First-principles data

Q: What does GGA-PBE give for KLaRu2O6 (space group P4/mmm)?
A: The density of states within about 0.2 eV of the Fermi level is 0.698 states/eV per atom, the spin polarisation near the Fermi level is 13.73 % and the largest spin moment on one atom is 0.274 μB.

Q: What does DFT-LDA give for Pt1 Se4 Ta1 (space group C2/m) (pressurized to 4 GPa)?
A: The volume is 19.8 Å³/atom.

Q: What does PBE+D3 give for CdHgI4 (space group P-4m2) (-2.25% biaxial strain in the (001) plane)?
A: The lowest optical phonon at the zone centre (negative if imaginary) is 17.54 cm⁻¹.

Task: estimate the SCAN result for Ca1 In2 (space group Fd$\bar{3}$m).
Answer: volume 26.3 Å³/atom

Task: estimate the PBE+D3(BJ) result for Re1 S2 Ta1 Te2 (space group P3m1) ((0001) in-plane biaxial strain of +1.5%).
Answer: volume 21.3 Å³/atom

Task: estimate the GGA-PBE result for HfTiO4 (space group Pmmm) (+4.5% shear strain between [100] and [010]) (remark: doubtful).
Answer: electron effective mass 1.02 m_e

Q: What does PBE+U give for K2 Li4 Mn2 O5 (space group P2$_1$/c)?
A: The magnetic moment is 0.00 μB/atom.

Task: estimate the GGA-PBE result for Sn2GeSi3N8 (space group C2) (+1.6% biaxial strain in the (001) plane).
Answer: lattice constant a 9.877 Å, lattice constant b 7.035 Å, lattice constant c 6.847 Å, density 4.993 g/cm³, mean distance to the nearest neighbour 1.813 Å and shortest distance from N to its first shell of neighbours 1.745 Å

Q: What does PBE0@PBE give for S1 Se1 W1 (space group P$\bar{3}$m1)?
A: The computed smallest direct gap is 2.910 eV.
Experiment gives S1 Se1 W1 (alloy, P63/mmc) an optical gap of 1.77 eV (1 layer, micro-photoluminescence peak).

Task: estimate the GGA-PBEsol result for Nb3WNi4Si4 (space group Pm).
Answer: volume 13.0 Å³/atom

Q: What does SCAN give for Ga1 In1 O3 (space group Cm)?
A: The electron effective mass is 0.29 m_e.

Q: What does GGA-PBEsol give for Hf1 O5 W1 (space group Cm) ((100) in-plane biaxial strain of +0.5%)?
A: The lattice constant a is 13.15 Å, the lattice constant b is 3.854 Å, the lattice constant c is 3.923 Å, the density is 7.388 g/cm³, the mean distance to the nearest neighbour is 1.891 Å and the shortest distance from W to its first shell of neighbours is 1.778 Å.